Computed values

compound  symmetry  case  theory  remark  result  observed
Mg2ScPd2  C2/m  +0.8% uniaxial strain along [001]  PET-OMAD-S (machine-learned potential)  -  lowest optical phonon at the zone centre (negative if imaginary) 79.28 cm⁻¹  -
ordered AlP0.8Sb0.2  Imm2, orthorhombic  -  DFT (PBEsol)  -  bulk modulus 78 GPa  -
BaGeF6 (barium hexafluorogermanate)  R-3m, rhombohedral  -  SevenNet-l3i5 (machine-learned potential)  -  volume 14.6 Å³/atom  volume = 13.63 Å³/atom (diffraction)
Ta3WCo2  Fmm2, orthorhombic  -  MACE-MPA-0 (machine-learned potential)  -  formation energy -0.21 eV/atom  -
HgYAuGa  F-43m  -  DFT (PBEsol)  -  computed band gap 0.00 eV  -
CrGeS2  R-3m, rhombohedral  -  DFT (PBEsol)  not the ground state  volume 18.6 Å³/atom  -
TaTi2Al4  I4/mmm, tetragonal  -  DFT (PBEsol)  -  density of states within about 0.2 eV of the Fermi level 0.549 states/eV per atom; shear modulus (Hill average) 78.57 GPa; Young's modulus (Hill average) 196.2 GPa; elastic constant C11 217.8 GPa; elastic constant C12 123.7 GPa; elastic constant C13 73.85 GPa  -
Cd3S2Te  I-4m2, tetragonal  -  DFT-LDA  -  formation energy -0.55 eV/atom  -